When unstrained BaMoO4 (I41/a) is measured, the highest zone-centre phonon is 892 cm⁻¹ (spontaneous Raman). r2SCAN gives tetragonal barium molybdate(VI) (+1.6% uniaxial strain along [100]) (remark: without LO-TO splitting) a highest phonon wavenumber at q = 0 (without LO–TO splitting) of 906 cm-1.

PBEsol gives As2Ga5N3 (R3m) (at 5 GPa) (remark: without LO-TO splitting) a highest phonon wavenumber at q = 0 (without LO–TO splitting) of 650 cm-1.

MACE-MPA-0 (machine-learned potential) predicts that GeRu (P6/mmm) (remark: without LO-TO splitting) has a highest phonon wavenumber at q = 0 (without LO–TO splitting) of 267 cm-1.

BLYP predicts that AgGa3As2Se2 (P-4m2) (remark: without LO-TO splitting) has a highest phonon wavenumber at q = 0 (without LO–TO splitting) of 245 cm-1.

PBEsol predicts that ordered Ga0.4Sc0.6N (C2/m) (remark: without LO-TO splitting) has a highest phonon wavenumber at q = 0 (without LO–TO splitting) of 661 cm-1.

PET-MAD-S 1.6 (machine-learned potential) predicts that ordered K0.5Li0.5BeAs (P-3m1) (remark: without LO-TO splitting) has a highest phonon wavenumber at q = 0 (without LO–TO splitting) of 577 cm-1.

r2SCAN gives Na3CdF6 (R3) (remark: without LO-TO splitting) a highest phonon wavenumber at q = 0 (without LO–TO splitting) of 398 cm-1.

r2SCAN gives HfO4Zn2 (Imma) (remark: without LO-TO splitting) a highest phonon wavenumber at q = 0 (without LO–TO splitting) of 680 cm-1.

r2SCAN gives Mg3Y (Pm-3m) (remark: without LO-TO splitting) a highest phonon wavenumber at q = 0 (without LO–TO splitting) of 232 cm-1.

HSE06 predicts that GaNb2 (I4/mmm) (remark: without LO-TO splitting) has a highest phonon wavenumber at q = 0 (without LO–TO splitting) of 212 cm-1.

rVV10 gives HfMoS2Te2 (P-6m2) (remark: without LO-TO splitting) a highest phonon wavenumber at q = 0 (without LO–TO splitting) of 357 cm-1.

GFN1-xTB (tight binding) predicts that AlAs4BGa2 (P3m1) (remark: without LO-TO splitting) has a highest phonon wavenumber at q = 0 (without LO–TO splitting) of 598 cm-1.

r2SCAN predicts that Al4As3In2P3 (P3m1) (remark: without LO-TO splitting) has a highest phonon wavenumber at q = 0 (without LO–TO splitting) of 458 cm-1.

SevenNet-l3i5 (machine-learned potential) gives Ta4NiCo (I422) (+0.5% uniaxial strain along [001]) (remark: without LO-TO splitting) a highest phonon wavenumber at q = 0 (without LO–TO splitting) of 271 cm-1.

r2SCAN gives thortveitite-type scandium digermanate (+1.5% biaxial strain in the (100) plane, other dimensions held) (remark: without LO-TO splitting) a highest phonon wavenumber at q = 0 (without LO–TO splitting) of 1010 cm-1.

vdW-DF3-opt2 predicts that SbSr (Immm) (remark: without LO-TO splitting) has a highest phonon wavenumber at q = 0 (without LO–TO splitting) of 162 cm-1.

MACE-MPA-0 (machine-learned potential) predicts that IrTi (Cmmm) (-0.75% biaxial strain in the (001) plane) (remark: without LO-TO splitting) has a highest phonon wavenumber at q = 0 (without LO–TO splitting) of 289 cm-1.

r2SCAN+D4 predicts that BeCd4S5 (I-4) (at 2 GPa) (remark: without LO-TO splitting) has a highest phonon wavenumber at q = 0 (without LO–TO splitting) of 518 cm-1.

rev-vdW-DF2 predicts that AuBiPb (F-43m) (on the lattice of AuSnBi) (remark: without LO-TO splitting) has a highest phonon wavenumber at q = 0 (without LO–TO splitting) of 90 cm-1.

EAM (force field) predicts that Ta3W2 (R-3m) (remark: without LO-TO splitting) has a highest phonon wavenumber at q = 0 (without LO–TO splitting) of 179 cm-1.

r2SCAN gives AlBr2I (Cmcm) (remark: without LO-TO splitting) a highest phonon wavenumber at q = 0 (without LO–TO splitting) of 320 cm-1.

PBEsol predicts that Cl2Cs2I2Sn (I4/mmm) (+1.6% biaxial strain in the (100) plane) (remark: without LO-TO splitting) has a highest phonon wavenumber at q = 0 (without LO–TO splitting) of 112 cm-1.

PET-OMAD-S (machine-learned potential) predicts that BiNbTiV (I4/mmm) (+1% biaxial strain in the (100) plane) (remark: without LO-TO splitting) has a highest phonon wavenumber at q = 0 (without LO–TO splitting) of 235 cm-1.

r2SCAN predicts that Ag3Te4V (P-43m) (remark: without LO-TO splitting) has a highest phonon wavenumber at q = 0 (without LO–TO splitting) of 259 cm-1.